Simulation summary

| compound | space group | system | theory | remark | result | expt. |
|---|---|---|---|---|---|---|
| slab model of the orthorhombic Pca21 Hf<sub>0.5</sub>Zr<sub>0.5</sub>O<sub>2</sub> (110) surface (free-standing, 8 cation layers) | - | adsorbate-free, polar along c, Hf and Zr ordered in alternate layers | HSE06 on r2SCAN+rVV10 geometries | not checked against measurements | surface energy (mean of both faces) 1.6 J/m2; energy relative to the bulk monoclinic (P21/c) phase 523.6 meV per cation; energy of the crystal that it was cut from relative to the bulk monoclinic (P21/c) phase 67.1 meV per cation; magnitude of the difference between its faces' vacuum levels 0.00 eV | - |
| a-SiO<sub>2</sub> (4.1 OH/nm²) | - | reaction C2H2N3* + H2O → triazole + OH* at a full inhibitor layer of 1,2,4-triazole (bound by triazole + OH* → C2H2N3* + H2O; 3.4 per nm²), 1.45 nm² supercell, gas pressure 10 Pa | transition-state theory on HSE06-D3(BJ)//r2SCAN+rVV10 | r2SCAN+rVV10 missed its lab check on layers' densities and losses; one patch of a glass that a learned potential made; the slab has a lower form | Arrhenius activation energy of the reaction from the adsorbed state (250 °C) 0.24 eV; log10 of the rate constant of the reaction from the adsorbed state in s⁻¹ (250 °C) 10.8; log10 of the reverse rate constant in s⁻¹ (250 °C) 5.3; Arrhenius activation energy of desorption of the gaseous product (250 °C) 0.55 eV; log10 of the rate constant of desorption of the gaseous product in s⁻¹ (250 °C) 11.4; log10 of the reaction probability per collision (250 °C) -1.7 | - |
| gas-phase ion-pair formation e⁻ + Ir(iPr-amd)(CO)2 → Ir(iPr-amd)(CO)⁻ + CO⁺ + e⁻ | - | iPr-amd: N,N'-diisopropylacetamidinato | PBE0-D3(BJ)//ωB97X-D3(BJ) | not checked against measurements | thermochemical threshold energy at 0 K 15.81 eV | - |
| monoclinic hafnium oxide | P2<sub>1</sub>/c | phosphorus replacing oxygen, O site type: 3 × Hf at mean 2.08 Å, spin polarization 0 μB at q = +5 and 1 μB at q = +4, metastable minimum used for q = +4 | DD-r2SCAN | it has rearranged away from the named sites; one charge is never the lowest (negative U) | mass-weighted displacement ΔQ between the charge states (+5/+4) 4.79 amu^½ Å; largest displacement of an atom between the charge states (+5/+4) 0.43 Å | - |
| surface reaction HI* + Cl* → HCl* + I* on the Ru(0001) surface | - | - | harmonic transition-state theory on RPBE//rev-vdW-DF2 | - | log10 of the backward rate constant in s⁻¹ (300 °C, per site at unit coverages) 7.1 | - |
| monoclinic ZrO2 | P21/c | Sn on Zr's site, in its lowest form at each charge | HSE | not checked against measurements | relaxation volume (charge -2, Fermi level at the valence band top) 13.7 Å³; relaxation volume (charge -2, Fermi level at the conduction band bottom) 14.9 Å³; slope of the formation energy with tensile biaxial strain in the (001) plane (charge -2, Fermi level at the valence band top) -285 meV/%; slope of the formation energy with tensile strain under uniaxial stress along [100] (charge -2, Fermi level at the valence band top) -149 meV/% | - |
| beta-Si3N4 | P63/m | Mn on Si's site, charge -2, 5 unpaired electrons | r2SCAN + T-matrix | not checked against measurements; the defect's scattering is probably a little low; a weak resonance can come from the cell's size; leaves out scattering by the defect's spin or reorientation; this method makes the pure crystal's conductivity far too high | resonant phonon-scattering frequency 4.8 THz | - |
| CsCl-type ZnSc | - | - | RPBE//rev-vdW-DF2 | not checked against measurements | formation energy -0.4 eV/atom | formation enthalpy -83 kJ/mol (298 K, high-temperature direct synthesis calorimetry) |
| atomic N adsorbed on bare NiSi(010), in the setting Pnma, whose b is the shortest axis | - | coverage 0.89 per nm² | r2SCAN+rVV10 | not checked against measurements; the thin slab distorts; the surface is metastable, as it has a lower form | adsorption energy (negative if bound) -5.95 eV; adsorption energy (against half a free N2 molecule) -1.16 eV | - |
| a-InGaZnO (In:Ga:Zn = 1:1:4) | - | O atom (bonded to 1 Ga and 3 Zn; 2.92 Å from the defect) at an O vacancy holding one H (charge +1; as H on metal; the missing O was bonded to 4 Zn; nearest metals Zn at 1.9 Å, Zn at 2.1 Å, Zn at 2.4 Å, Zn at 2.8 Å and Zn at 2.9 Å) | LAK on r2SCAN geometries | such values missed their lab check; a learned potential made the glass | quadrupole coupling C_Q of ¹⁷O 2.07 MHz | - |
| Zn and Hf co-doped wurtzite Al<sub>0.67</sub>Sc<sub>0.33</sub>N (8.33% and 8.33% of cation sites, respectively) | - | fully relaxed, single Al<sub>24</sub>Sc<sub>16</sub>Hf<sub>4</sub>Zn<sub>4</sub>N<sub>48</sub> SQS, single domain | GGA-PBEsol | the same calculation in r2SCAN+rVV10 missed its lab check; uncertain, as one strain is very soft; functionals disagree widely | piezoelectric constant d33 93.7 pm/V | - |
| Co(CO)<sub>3</sub>(NO)(a) → Co(CO)<sub>2</sub>(NO)(a) + CO(a) on the cobalt (0001) surface | - | - | rev-vdW-DF2 | this method missed its lab check; a ligand is bound by another atom than usual; it probably has a faster way to split; no saddle, as the path falls straight to the products | energy of the proposed path's top above the adsorbed reactant 0.20 eV | - |
| a-InGaZnO<sub>4</sub> (cooling rate 270 K/ps) | - | O atom (bonded to 1 In, 1 Ga and 1 Zn; 2.84 Å from the defect) at an O vacancy holding one H (charge -1; as H on metal; the missing O was bonded to 1 In, 1 Ga and 2 Zn; nearest metals Ga at 1.9 Å, Zn at 2.4 Å, Zn at 2.5 Å, In at 2.9 Å and Ga at 3.4 Å) | r²SCAN | such values missed their lab check; a learned potential made the glass; it may ionize in a larger cell; metals trap two of the electrons, and in HSE06 such forms are almost never as stable as charge +1 | quadrupole coupling C_Q of ¹⁷O 5.05 MHz; field-gradient asymmetry η 0.55 | - |
| otherwise H-covered Si(001)-2×1 | - | reaction P(SiH3)3(g) → P(SiH3)2* + SiH3* (dissociative adsorption) at the two atoms of one dimer (bare Si and bare Si), 2.36 nm² cell | transition-state theory on RPBE//r2SCAN+rVV10 | r2SCAN+rVV10 missed its lab check on barriers | log10 of the rate of crossing the barrier in s⁻¹ (from the gas at 1 Torr, per free site, 1000 °C) 0.3; log10 of the rate constant of crossing the barrier in s⁻¹ (from the adsorbed state, 400 °C) 11.8 | - |
| the gas-phase dissociative electron attachment e⁻ + TiClBr → TiBr + Cl⁻ | - | - | ωB97M-V//ωB97X-D3(BJ) | not checked against measurements | thermochemical threshold energy at 0 K 1.43 eV | - |
| CH3C(O)NC adsorbed on Ni(111) | - | - | rev-vdW-DF2 | this method missed its lab check | formation energy (against CH4(g), NH3(g), H2O(g) and H2(g)) 3.42 eV | - |
| C | Fd-3m | Rh on C's site, charge +1, no free-carrier scattering, 1e20 defects/cm³, 300 K, relaxation-time approximation | r2SCAN + T-matrix and Boltzmann transport | this method missed its lab check on dopants that give free carriers | phonon frequency (below which 50% of the heat is carried) 13 THz; phonon mean free path (below which 50% of the heat is carried) 160 nm | - |
| OH⁺ + CrO<sub>2</sub> + 2e⁻ fragmentation channel of gas-phase CrO<sub>2</sub>(OH) under electron impact | - | - | B2GP-PLYP-D3(BJ)//ωB97X-D3(BJ) | not checked against measurements; the double hybrid and the other functionals disagree; spin-contaminated | thermochemical threshold energy at 0 K 15.61 eV | - |
| wurtzite Al<sub>0.67</sub>Sc<sub>0.33</sub>N(0001) capacitor with short-circuited Mo(110) electrodes | - | 8 cation planes thick, ordered alloy with zigzag chains of the rarer cation, bcc Mo strained to fit the film, abrupt single-domain model, with 2/3 N added for each outermost cation at its top interface, polarized away from the top interface | r2SCAN+rVV10 | not checked against measurements; an electrode reconstructed; includes any change in the interface's reconstruction | energy change from the stoichiometric interface (relative to N2 at 0 K, uncorrected) -0.72 eV per N added | - |
| 4H-silicon carbide | - | chromium replacing carbon, Cr_C at the k site of the 4H polytype, relaxed off-site to a vacancy-interstitial-like geometry, +1 charge state with 3 unpaired electrons | r²SCAN | - | displacement of Cr from the lattice site 1.32 Å | - |
| I + Bi system (two neutral atoms in free space) | - | lowest-energy electronic solution found, head-on encounter, energy as E<sub>CM</sub> | scalar-relativistic Hartree-Fock | not checked against measurements; lacks spin-orbit coupling, which matters here | distance of closest approach (at 1 eV) 2.322 Å; distance of closest approach (at 3 eV) 2.185 Å; distance of closest approach (at 10 eV) 1.947 Å; distance of closest approach (at 30 eV) 1.670 Å; distance of closest approach (at 100 eV) 1.342 Å | - |
| gaseous GeF4(PMe3) | - | name: tetrafluoro(trimethylphosphine)germanium | PBE0-D3(BJ)//ωB97X-D3(BJ) | not checked against measurements | vertical ionization energy 10.16 eV; adiabatic ionization energy (the cation is in loosely held pieces) 8.37 eV; adiabatic electron affinity (the anion is in loosely held pieces) 0.89 eV; anion vertical detachment energy (the anion is in loosely held pieces) 3.89 eV | - |
| exit-channel complex of the gas-phase WO<sub>2</sub>Cl<sub>2</sub> + SiH<sub>3</sub> → WO<sub>2</sub>Cl + SiH<sub>3</sub>Cl abstraction | - | multiplicity: doublet | ωB97X-D3(BJ) | - | W-Cl distance (bond that the reaction breaks) 2.52 Å; W-Cl Mayer bond order (bond that the reaction breaks) 0.43; Si-Cl distance (bond that the reaction forms) 2.14 Å; Si-Cl Mayer bond order (bond that the reaction forms) 0.86 | - |
| amorphous GaZnO_x (Ga/Zn = 5/1) | - | O atom (neighbours Ga at 1.88 Å (which has 4 O), Ga at 1.91 Å (6 O), Zn at 1.94 Å (4 O); 2.53 Å from the defect) at interstitial H (charge -1; as H on metal; nearest metals Ga at 1.5 Å, Ga at 2.0 Å, Ga at 3.2 Å, Zn at 3.3 Å and Ga at 3.6 Å) | HSE06 on r2SCAN geometries | such values missed their lab check; a learned potential made the glass; usually not the lowest form at this charge; includes a lasting rearrangement of the glass | quadrupole coupling C_Q of ¹⁷O 6.01 MHz; field-gradient asymmetry η 0.32 | - |
| V + Ir system (two neutral atoms in free space) | - | lowest electronic state obtained, classical binary collision, repulsive part of the potential only, vanadium on iridium at rest, incident energy in the lab frame | scalar-relativistic r2SCAN | not checked against measurements | nuclear stopping cross section (at 127 eV) 166 eV Å²; nuclear stopping cross section (at 380 eV) 332 eV Å²; nuclear stopping cross section (at 1265 eV) 644 eV Å²; nuclear stopping cross section (at 3795 eV) 1050 eV Å² | - |
| 4-cation-layer rutile (P42/mnm) SnO<sub>2</sub>(110) slab in vacuum | - | unpassivated | r2SCAN+rVV10 | not checked against measurements | surface energy (mean of both faces) 1.5 J/m2; energy relative to the bulk rutile (P42/mnm) phase 508.3 meV per cation; magnitude of the difference between its faces' vacuum levels 0.00 eV | - |
| reaction MoH2Cp2(g) + 4 SiH3Cl(g) → MoSi2(s) + CpH(g) + 2 SiCl2(g) + 5/2 C2H2(g) + 13/2 H2(g) | - | - | r2SCAN+rVV10//rev-vdW-DF2 | this method missed its lab check, putting depositions too far uphill | electronic reaction energy 7.35 eV; reaction free energy with each gas at 1 bar (200 °C) 2.34 eV; reaction free energy with each gas at 1 bar (300 °C) 1.40 eV; reaction free energy with each gas at 1 bar (400 °C) 0.45 eV | - |
| one Zn atom on free-standing monolayer h-BN with a divacancy | - | where it lands | r2SCAN+rVV10 | - | Bader charge of Zn 0.74 e; Hirshfeld moment of Zn 0.00 μB; net spin moment 0 μB; shortest Zn-N distance 1.85 Å; shortest Zn-B distance 2.09 Å | - |
| a 5-layer stack of GaS in AbbA BccB CaaC AbbA BccB stacking | - | sites lettered from the bottom, anions in capitals | rev-vdW-DF2 | not checked against measurements | lattice constant (fixed at the lone layer's) 3.600 Å; interlayer binding energy (per interface) 15.92 meV/Å²; electrostatic potential step (vacuum above minus below) -64.3 mV; out-of-plane 2D polarization (positive upward) -0.569 pC/m | - |
| Cu3Al | Pmmn | interstitial O, with the a axis shorter than b | GGA-PBEsol | not checked against measurements | formation energy relative to that of O's most stable site (extreme Cu-rich limit, where a native defect costs no energy) 0.00 eV; formation energy relative to that of O's most stable site (extreme Al-rich limit, where a native defect costs no energy) 0.06 eV; formation energy relative to that of O's most stable site (chemical potentials midway between their two extremes) 0.00 eV | - |
| glassy In<sub>2</sub>O<sub>3</sub> | - | O atom (neighbours In at 2.20 Å (which has 5 O), In at 2.21 Å (4 O), In at 2.24 Å (5 O), In at 2.27 Å (5 O); 2.66 Å from the defect) at an O vacancy (charge +1; the missing O was bonded to 4 In; nearest metals In at 2.0 Å, In at 2.3 Å, In at 2.4 Å, In at 2.8 Å and In at 4.0 Å) | r²SCAN | not checked against measurements; a learned potential made the glass; it may ionize in a larger cell; this form is never the stable one in HSE06 | isotropic ¹⁷O hyperfine coupling -72.5 MHz; principal ¹⁷O hyperfine value (smallest in size) -63.3 MHz; principal ¹⁷O hyperfine value (middle in size) -63.6 MHz; principal ¹⁷O hyperfine value (largest in size) -90.6 MHz | - |
| the aqueous cleavage of the Ga-P bond of Ga(OH)2(H2O)-PH2 (a cluster model of GaP) by HF | - | 4 further explicit waters, etchant at 1 mol/L, a path on which the metal first binds the new group | ωB97M-V/SMD//B3LYP-D4 | this method missed its lab check; the metal has fewer neighbors than in many solids, so may react far more easily than its film; the metal may hold too few waters; ωB97M-V's barriers on metals are below measured ones | gas-phase electronic part of the Gibbs energy barrier at 25 °C 112.6 kJ/mol; continuum solvation part of the Gibbs energy barrier at 25 °C -25.6 kJ/mol; zero-point part of the Gibbs energy barrier at 25 °C -15.4 kJ/mol; thermal enthalpy part of the Gibbs energy barrier at 25 °C -1.5 kJ/mol; entropic (-TΔS) part of the Gibbs energy barrier at 25 °C 3.2 kJ/mol | - |